Calculated properties

1. 1T-Li2MnO2, [0001] axis strained uniaxially by +1%: DFT-LDA magnetic moment per atom 1.00 μB/atom
2. VSnS4 in Cmmm, #65: GGA-PBE magnetic moment per atom 0.18 μB/atom
3. Hf3NbFe8 in P3m1, #156, [0001] axis strained uniaxially by -1.6%: GGA-PBE magnetic moment per atom 0.95 μB/atom
4. BiFeO3 in R3c, +1% biaxial strain in the (0001) plane: WC (remark: not the ground state) magnetic moment per atom 0.64 μB/atom [measured: BiFeO3 (perovskite): saturation moment per atom 0.01 μB (in a saturating field, 5 K, weak ferromagnetism of canted antiferromagnet, epitaxial film, SQUID magnetometry)]
5. Fe2Pt2PdNi in Cm, #8: DFT-LDA magnetic moment per atom 1.23 μB/atom
6. V2AgO4 in I41/amd, spins ferromagnetic: RPBE magnetic moment per atom 0.43 μB/atom
7. H2CoO2 in P-3m1, #164, (0001) plane strained biaxially by -1.5%: r2SCAN+rVV10 magnetic moment per atom 0.60 μB/atom
8. MoVSe4 in Pc, on the lattice of ZrVSe4: SCAN magnetic moment per atom 0.50 μB/atom
9. Mn2GaAlGe2 in P4mm, -0.8% biaxial strain in the (110) plane: GGA-PBE magnetic moment per atom 0.58 μB/atom
10. PdCo2Ni in P21/m: r²SCAN magnetic moment per atom 1.19 μB/atom
11. VOTe in Pmn21, on the lattice of VOSe: r2SCAN+rVV10 magnetic moment per atom 0.62 μB/atom
12. CrSbS3, sheet, -2.4% biaxial strain in its plane: WC magnetic moment per atom 0.60 μB/atom
13. CdMnS2 in Cm, #8, [010] axis strained uniaxially by -0.8%: GGA-PBEsol magnetic moment per atom 0.00 μB/atom
14. VNiAs in Pnma, #62: GGA-PBE magnetic moment per atom 0.00 μB/atom
15. MnFeNi2 in I-4m2, #119: r²SCAN (remark: not the ground state) magnetic moment per atom 1.95 μB/atom
16. Ru4CoNiAl6 in Cmmm: GGA-PBEsol magnetic moment per atom 0.04 μB/atom
17. Co in Fm-3m: LDA (VWN) magnetic moment per atom 1.59 μB/atom [measured: saturation moment per atom 1.7 μB (fcc, approximate value)]
18. CsNiHfF7 in Cmcm, #63: r²SCAN magnetic moment per atom 0.20 μB/atom
19. RhNi in R-3m, on the lattice of CoNi: WC magnetic moment per atom 0.00 μB/atom
20. Pr3InO in Pm-3m, #221: r2SCAN+rVV10 magnetic moment per atom 1.57 μB/atom
21. RhCo2Ni in Pmm2: r2SCAN+rVV10 magnetic moment per atom 1.36 μB/atom
22. HfZr2VN4 in P4mm, #99: WC magnetic moment per atom 0.20 μB/atom
23. Co2Pd in P-3m1, #164, [0001] axis strained uniaxially by -1.5%: DFT-LDA magnetic moment per atom 1.24 μB/atom
24. rutile MoO2, [110] axis strained uniaxially by -3%: DFT-LDA magnetic moment per atom 0.56 μB/atom
25. Ni3SeO6 in R3, #146: PBE0 magnetic moment per atom 0.20 μB/atom
26. FeCoPt in P3m1, #156: r²SCAN magnetic moment per atom 1.71 μB/atom
27. VMnP in P4/nmm, +2% biaxial strain in the (110) plane: GGA-PBEsol magnetic moment per atom 0.35 μB/atom
28. FeCoPtNi in Pmm2, #25, [010] axis strained uniaxially by +0.8%: GGA-PBEsol magnetic moment per atom 1.36 μB/atom [measured: unstrained FeCoPtNi (alloy, Fm-3m): saturation moment per atom 1.452 μB (50 K, isothermal magnetization)]
29. La2Co2Pt4P3 in I4_1/amd, #141: GGA-PBE magnetic moment per atom 0.00 μB/atom
30. CoFe in Cmmm, #65, pressurized to 8 GPa: MS2 magnetic moment per atom 2.22 μB/atom [measured: CoFe (ordered CsCl type, Pm-3m) at ambient pressure: saturation moment per atom 2.5 μB (298 K, atomically ordered, approximate value)]
31. CaCu5-type GdCu5, [11-20] axis strained uniaxially by +2%: GGA-PBEsol magnetic moment per atom 1.20 μB/atom
32. SrCaMn2O5 in Pmmm, #47: GGA-PBE magnetic moment per atom 0.76 μB/atom